Computed values

cubic chromium monosilicide (#198) was studied in r2SCAN, where its μ_spin(Cr) equals 1.82 Bohr magnetons.
Within r2SCAN+D3, BiMn2O5 (Pbam) is found to have a μ_spin(Mn) of 3.17 Bohr magnetons.
cubic nickel diselenide was studied in optB88-vdW, where its lattice constant a equals 5.960 Å. As measured, NiSe2 (Pa-3) has a = 5.96 Å (pyrite).
triclinic Rb2In2Te6O16 (#2) was studied in B3LYP, where its atomic volume equals 18.9 Å3/atom. As measured, Rb2In2Te6O16 (P-1) has a volume of 17.27 Å³/atom (298 K, diffraction).